NaAgIn₂S₂Te₂ (C2) / r²SCAN / average of the 2 shortest interatomic distances from the In site: 2.506 Å
ZrCr₂ (Fd3̄m), in the TaCr₂ lattice / GGA-PBEsol / frequency of the lowest Γ-point optical mode (negative values denote imaginary frequencies): 212.8 cm^-1
Y3Pd2Ga (P4/mmm) / GGA-PBEsol / heat of formation: -0.79 eV atom⁻¹
Ba₂PCl (R3̄m) / rSCAN / atomic volume: 35.4 A^3/atom; vs measured: volume = 35.15 Å³/atom (diffraction)
Hf₃ScP₄ (P3m1) / TM / average DOS within approximately ±0.2 eV of the Fermi level: 0.313 states/eV per atom
MnGa2S4 (P-3m1) / HSE (remark: not the ground state) / largest local spin magnetic moment μ_spin: 4.526 μ_B
MgTiCuPt (I4̄m2), in the MgTiIrPt lattice / AM05 / calculated band gap: 0.00 eV
AuCuIn₂O₄ (P6̄m2), 4 GPa / r2SCANh / calculated band gap: 1.30 eV
Zn2Y6Ga3Si (I4mm) / GGA-PBEsol / frequency of the lowest Γ-point optical mode (negative values denote imaginary frequencies): 73.73 cm^-1
MgCd7C4 (P-43m) / HISS / calculated band gap: 0.00 eV
orthorhombic nickel germanide (Pnma), ε_biax = -1% in the (001) plane / r²SCAN / lattice constant a: 5.233 Å / b: 3.429 Å / length of lattice vector c: 5.883 Å / D_calc: 8.264 g/cc / average nearest-neighbour interatomic distance: 2.321 Å / d_min(Ni–first shell): 2.321 Å; vs measured: NiGe (Pnma): a = 5.381, b = 3.428, c = 5.811 Å (on the paper's own axes)
MgTiPt₆ (P4/mmm) / EAM (force field) (remark: without LO-TO splitting) / highest phonon wavenumber at q = 0 (without LO–TO splitting): 363 cm^-1
LaNiCuGa (R3m), -1.5% [11̄00] uniaxial strain / r²SCAN (remark: without LO-TO splitting) / highest phonon wavenumber at q = 0 (without LO–TO splitting): 242 cm^-1
NiIn2 (Fm-3m) / HISS (remark: doubtful) / average DOS within approximately ±0.4 eV of the Fermi level: 0.295 states/eV per atom
Ti₃MoAl₂C₂ (P3m1) / PET-OMat-S (machine-learned potential) / Voigt–Reuss–Hill shear modulus: 112.9 GPa / modulus of elasticity (Hill average): 269.9 GPa / c11: 290.0 GPa / c12: 73.64 GPa / c13: 71.73 GPa / c33: 314.9 GPa
Sn₃Si₄Ge₇ (R3m) / r²SCAN / average DOS within approximately ±0.4 eV of the Fermi level: 0.050 states/eV per atom
Tl₂LiYI₆ (Fm3̄m) / HSE / heat of formation: -1.23 eV atom⁻¹
AgSnBr₃ (P1) / TASK / calculated band gap: 3.35 eV
CsRb₂Ir₃Se₆ (Cm) / r2SCAN-L (remark: doubtful) / electron band mass: 0.39 m0
ZnHfN2 (I41/amd) / GGA-PBEsol / compression modulus: 195 GPa
WCr2 (Fd-3m) / r²SCAN / lattice constant a: 6.764 Å / D_calc: 12.36 g/cc / average nearest-neighbour interatomic distance: 2.529 Å
BeZnTe₂ (Pmn2₁), -2.4% [001] uniaxial strain / r2SCAN0 / calculated smallest valence-to-conduction band gap at the same k-point: 3.380 eV
Cu₂AlBSe₄ (I4̄) / r²SCAN / ε(0): 9.5
CsYSe₂ (P3̄m1) / r²SCAN / atomic volume: 32.9 A^3/atom
zinc-blende HgSe (F-43m), -1% biaxial strain in the (111) plane / r²SCAN / atomic volume: 29.4 A^3/atom; vs measured: unstrained HgSe (F-43m): volume = 28.15 Å³/atom (diffraction)
GeSn9 (R3m), -1.5% biaxial strain in the (0001) plane / GGA-PBEsol (remark: without LO-TO splitting) / highest phonon wavenumber at q = 0 (without LO–TO splitting): 212 cm^-1
Mo₂Cu₃Ni (P6̄m2), in the Mo₂Ru₃Ni lattice / GGA-PBEsol / frequency of the lowest Γ-point optical mode (negative values denote imaginary frequencies): 59.64 cm^-1
TaWGeSi₃ (P4mm) / r²SCAN / frequency of the lowest Γ-point optical mode (negative values denote imaginary frequencies): 139.1 cm^-1
MgBe3Se3Te (Pmm2) / r²SCAN / calculated band gap: 2.56 eV
Ta₂WNi (P4/mmm) / RPA@r2SCAN / heat of formation: -0.07 eV atom⁻¹
ScInAl₂N₄ (R3m), (0001)-plane biaxial strain: +1.5%, cell clamped out of plane / r²SCAN / calculated band gap: 1.98 eV
ScAlN2 (P4/mmm), +2.4% biaxial strain in the (001) plane / GGA-PBEsol / frequency of the lowest Γ-point optical mode (negative values denote imaginary frequencies): -53.07 cm^-1